Computed values

* B6Sb5N [P31m]: GGA-PBE atomic volume 16 Å³ per atom
* In4GaAs5 [R3m]: revPBE atomic volume 30 Å³ per atom
* β-LiAl [Fd-3m]: LDA atomic volume 15 Å³ per atom
* Ca3In [Fm-3m], +0.75% biaxial strain in the (111) plane: GGA-PBEsol atomic volume 32 Å³ per atom
* W3Mo5N8 [P-3m1], -3% biaxial strain in the (0001) plane: r²SCAN atomic volume 10 Å³ per atom
* CrFeBi2 [P-3m1]: GGA-PBEsol atomic volume 20 Å³ per atom
* ZnSiN2 [P3m1]: GGA-PBEsol atomic volume 10 Å³ per atom
* Zn2SeTe [R3m]: AM05 atomic volume 25 Å³ per atom
* CaPbHf2O6 [Amm2], at 5 GPa: GGA-PBEsol atomic volume 13 Å³ per atom
* TaTe2 [P6_3/mmc]: optB88-vdW atomic volume 29 Å³ per atom; vs lab value: TaTe2 (C2/m): volume 26.32 Å³/atom (diffraction)
* Be2RuPt [P4/mmm], at 6 GPa: r²SCAN+rVV10 atomic volume 11 Å³ per atom
* PtInAl [F-43m], +3.6% biaxial strain in the (001) plane: PET-OMat-S (machine-learned potential) atomic volume 21 Å³ per atom
* ScNbO4 [P-4m2]: GGA-PBEsol atomic volume 10 Å³ per atom
* alpha-Sn, +0.5% biaxial strain in the (001) plane: MACE-MPA-0 (machine-learned potential) atomic volume 36 Å³ per atom; vs lab value: unstrained Sn (Fd-3m): volume 34.19 Å³/atom (diffraction)
* Sc2InAl2N5 [C2/m]: PET-OMat-S (machine-learned potential) atomic volume 11 Å³ per atom
* B33 ZrNi [Cmcm], at 10 GPa: EAM (force field) (remark: doubtful: it relaxed to a cell whose proportions differ from the given one's by over 8%) atomic volume 15 Å³ per atom; vs lab value: ZrNi (Cmcm) at ambient pressure: volume 16.65 Å³/atom (diffraction)
* Co3NiSi8 [C2/m], +2% uniaxial strain along [100]: GFN1-xTB (tight binding) atomic volume 14 Å³ per atom
* Ga2Al2GeO8 [C2/m], -2.4% uniaxial strain along [001]: GGA-PBE atomic volume 11 Å³ per atom
* Ag4SeTe [Pc], at 1.5 GPa: GGA-PBEsol atomic volume 20 Å³ per atom
* MgSnO2 [P4mm]: r²SCAN+D3(BJ) atomic volume 17 Å³ per atom
* SrHgPBr [Pmm2]: r²SCAN+D3(BJ)-ATM atomic volume 30 Å³ per atom
* SbNiS3 [C2/m]: LDA atomic volume 19 Å³ per atom
* TiMo3S4Se4 [Pmm2], +1% biaxial strain in the (010) plane: r²SCAN+rVV10 atomic volume 20 Å³ per atom
* KO3Cl [R3m]: PET-MAD-S 1.6 (machine-learned potential) (remark: doubtful: it relaxed to a cell whose proportions differ from the given one's by over 8%) atomic volume 16 Å³ per atom; vs lab value: KO3Cl (P21/m): volume 17.05 Å³/atom (diffraction)
* PbCd2S2Se [P3m1]: PET-MAD-S 1.6 (machine-learned potential) atomic volume 30 Å³ per atom
* Sc2ZrHfO7 [Cmc2_1]: GGA-PBE atomic volume 13 Å³ per atom
* AlB3N4 [P-6m2]: PBE+D3(BJ) atomic volume 11 Å³ per atom
* BaAl2SnO6 [R32], at 1.5 GPa: rigid-ion Morse (force field) atomic volume 11 Å³ per atom
* GeSiO4 [C2221]: GGA-PBE atomic volume 15 Å³ per atom
* HfNbCN [R3m], +3% uniaxial strain along [1-100]: LDA atomic volume 11 Å³ per atom
* La2NiSiS6 [P4/mmm], at 10 GPa: r²SCAN atomic volume 18 Å³ per atom
* Pb3Si3N8 [R3]: SevenNet-l3i5 (machine-learned potential) atomic volume 13 Å³ per atom